Calculated properties

According to r2SCAN+rVV10, CrCsCl3 (#221) has a maximum on-site magnetic moment of 3.55 μB, a magnetization of 0.37 T, an absolute value of the spin polarization at EF of 100 % and an energy of the lowest non-ferromagnetic order relative to the ferromagnetic state of 35 meV per magnetic atom. Experimentally, CrCsCl3 (phase not stated) has an ordered moment of 3.2 μB (for Cr, neutron diffraction).
At the r2SCANh level, Fe2O3 (C2/m) shows a maximum on-site magnetic moment of 3.89 μB, a magnetization of 0.00 T and an energy of the lowest non-ferromagnetic order relative to the ferromagnetic state of -282 meV per magnetic atom. In experiments on Fe2O3 (maghemite (γ)), the saturation magnetisation is 0.528 T. In experiments on Fe2O3 (α, corundum, R-3c), the ordered moment is 5 μB (for Fe).
At the r2SCAN level, V4GaSiSb2 (I4/mcm) shows a maximum on-site magnetic moment of 1.78 μB, a magnetization of 0.00 T, an absolute value of the spin polarization at EF of 0.0 % and an energy of the lowest non-ferromagnetic order relative to the ferromagnetic state of -120.9 meV per magnetic atom.
According to r2SCAN+U, MnFe2ReO6 (R3) has a maximum on-site magnetic moment of 4.06 μB, a magnetization of 0.22 T and an energy of the lowest non-ferromagnetic order relative to the ferromagnetic state of -44.7 meV per magnetic atom.
At the r2SCAN+U level, Cr2MnNiO6 (#146) shows a maximum on-site magnetic moment of 2.74 μB, a magnetization of 0.85 T and an energy of the lowest non-ferromagnetic order relative to the ferromagnetic state of -25 meV per magnetic atom.
At the r2SCAN level, CoMn2H7 (#44) shows a maximum on-site magnetic moment of 3.38 μB, a magnetization of 0.00 T and an energy of the lowest non-ferromagnetic order relative to the ferromagnetic state of -166 meV per magnetic atom.
At the r2SCAN level, Zn3V (#123) shows a maximum on-site magnetic moment of 1.69 μB, a magnetization of 0.00 T, an absolute value of the spin polarization at EF of 0.0 % and an energy of the lowest non-ferromagnetic order relative to the ferromagnetic state of -73 meV per magnetic atom.
According to r2SCAN+U, MnOF (#12) has a maximum on-site magnetic moment of 3.35 μB, a magnetization of 0.00 T and an energy of the lowest non-ferromagnetic order relative to the ferromagnetic state of -32 meV per magnetic atom.
According to r2SCAN+U, CrRbCl2 (#123) has a maximum on-site magnetic moment of 3.75 μB, a magnetization of 0.00 T and an energy of the lowest non-ferromagnetic order relative to the ferromagnetic state of -83 meV per magnetic atom.
At the r2SCAN level, Ti2Sc2NaO4 (#164) (remark: the magnetic order is undecided) shows a maximum on-site magnetic moment of 0.13 μB, a magnetization of 0.05 T, an absolute value of the spin polarization at EF of 18 % and an energy of the lowest non-ferromagnetic order relative to the ferromagnetic state of 1.3 meV per magnetic atom.
At the r2SCAN level, V2BeH6 (Immm) shows a maximum on-site magnetic moment of 0.84 μB, a magnetization of 0.00 T, an absolute value of the spin polarization at EF of 0.0 % and an energy of the lowest non-ferromagnetic order relative to the ferromagnetic state of -15 meV per magnetic atom.
According to r2SCAN, Cu2PaGe2 (#12) has a maximum on-site magnetic moment of 0.83 μB, a magnetization of 0.00 T, an absolute value of the spin polarization at EF of 0.0 % and an energy of the lowest non-ferromagnetic order relative to the ferromagnetic state of -13.6 meV per magnetic atom.
According to PBE, Co3Mo3Ge2P (#189) has a maximum on-site magnetic moment of 0.52 μB, a magnetization of 0.22 T, an absolute value of the spin polarization at EF of 23 % and an energy of the lowest non-ferromagnetic order relative to the ferromagnetic state of 5 meV per magnetic atom.
At the HSE06 level, V2NaHSe2 (#12) shows a maximum on-site magnetic moment of 1.86 μB and a magnetization of 0.00 T.
According to r2SCAN+U, Ni5Ra5F29 (#1) (remark: the magnetic order is undecided) has a maximum on-site magnetic moment of 0.87 μB, a magnetization of 0.02 T and an energy of the lowest non-ferromagnetic order relative to the ferromagnetic state of 0.0 meV per magnetic atom.
At the r2SCAN level, WTi7 (#229) shows a maximum on-site magnetic moment of 0.88 μB, a magnetization of 0.00 T, an absolute value of the spin polarization at EF of 0.0 % and an energy of the lowest non-ferromagnetic order relative to the ferromagnetic state of -11 meV per magnetic atom.
At the r2SCAN+rVV10 level, MnHg4Te5 (#82) shows a maximum on-site magnetic moment of 4.33 μB, a magnetization of 0.00 T and an energy of the lowest non-ferromagnetic order relative to the ferromagnetic state of -14 meV per magnetic atom.
At the r2SCAN level, Li3Mg2RuO6 (C2/m) shows a maximum on-site magnetic moment of 1.63 μB, a magnetization of 0.00 T and an energy of the lowest non-ferromagnetic order relative to the ferromagnetic state of -19 meV per magnetic atom.
According to r2SCAN+rVV10, Gd2Ba3O5Br2 (#139) has a maximum on-site magnetic moment of 6.78 μB, a magnetization of 0.00 T and an energy of the lowest non-ferromagnetic order relative to the ferromagnetic state of -1 meV per magnetic atom.
At the r2SCAN level, Co2Sc (#194) shows a maximum on-site magnetic moment of 1.69 μB, a magnetization of 0.69 T, an absolute value of the spin polarization at EF of 47 % and an energy of the lowest non-ferromagnetic order relative to the ferromagnetic state of 66 meV per magnetic atom.
At the r2SCAN+U+rVV10 level, FeCsGeO4 (#216) shows a maximum on-site magnetic moment of 3.81 μB, a magnetization of 0.00 T and an energy of the lowest non-ferromagnetic order relative to the ferromagnetic state of -26.6 meV per magnetic atom.
According to r2SCAN, IrRhO4 (#35) (remark: the magnetic order is undecided) has a maximum on-site magnetic moment of 0.21 μB, a magnetization of 0.06 T, an absolute value of the spin polarization at EF of 25 % and an energy of the lowest non-ferromagnetic order relative to the ferromagnetic state of -2 meV per magnetic atom.
At the r2SCAN level, FeBe5 (P-3m1) shows a maximum on-site magnetic moment of 2.38 μB, a magnetization of 0.50 T, an absolute value of the spin polarization at EF of 14 % and an energy of the lowest non-ferromagnetic order relative to the ferromagnetic state of 22 meV per magnetic atom.
At the r2SCAN level, VNaO2 (#88) shows a maximum on-site magnetic moment of 1.47 μB, a magnetization of 0.00 T and an energy of the lowest non-ferromagnetic order relative to the ferromagnetic state of -18 meV per magnetic atom. As measured, VNaO2 (C2/m) has an ordered moment of 0.98 μB (powder, for V).
According to r2SCAN, Ba3Ag2O6 (#139) has a maximum on-site magnetic moment of 0.47 μB, a magnetization of 0.00 T, an absolute value of the spin polarization at EF of 0.0 % and an energy of the lowest non-ferromagnetic order relative to the ferromagnetic state of -9 meV per magnetic atom.
At the r2SCAN level, GaCoFe2 (#216) shows a maximum on-site magnetic moment of 2.79 μB, a magnetization of 1.59 T, an absolute value of the spin polarization at EF of 51 % and an energy of the lowest non-ferromagnetic order relative to the ferromagnetic state of 104 meV per magnetic atom. When GaCoFe2 (L2_1, Fm-3m) is measured, the saturation moment per atom is 1.27 μB.
According to r2SCAN+rVV10, Cs2MoI3Br3 (Amm2) has a maximum on-site magnetic moment of 2.08 μB and a magnetization of 0.00 T.
At the r2SCAN level, TcTiPb2O6 (#28) shows a maximum on-site magnetic moment of 1.51 μB and a magnetization of 0.00 T.
According to r2SCAN, V2P (#59) has a maximum on-site magnetic moment of 0.90 μB, a magnetization of 0.00 T, an absolute value of the spin polarization at EF of 0.0 % and an energy of the lowest non-ferromagnetic order relative to the ferromagnetic state of -14 meV per magnetic atom.
According to r2SCAN+U, NiYb2BaO5 (#71) has a maximum on-site magnetic moment of 1.59 μB and a magnetization of 0.00 T.
According to PBE, CoNi3 (P63/mmc) has a maximum on-site magnetic moment of 1.83 μB, a magnetization of 1.00 T, an absolute value of the spin polarization at EF of 82 % and an energy of the lowest non-ferromagnetic order relative to the ferromagnetic state of 47 meV per magnetic atom. Measurements on Co0.25Ni0.75 (alloy, Fm-3m) find a saturation moment per atom of 0.89 μB. Measurements on CoNi3 (Fm-3m) find an ordered moment of 1.9 μB (for Co, neutron diffraction).
At the r2SCAN level, bixbyite-type V2O3 (remark: the magnetic order is undecided) shows a maximum on-site magnetic moment of 1.65 μB, a magnetization of 0.91 T, an absolute value of the spin polarization at EF of 100 % and an energy of the lowest non-ferromagnetic order relative to the ferromagnetic state of 3 meV per magnetic atom. As measured, V2O3 (Ia-3) has an ordered moment of 0.4 μB (cubic bixbyite, for V, 4 K, neutron powder diffraction).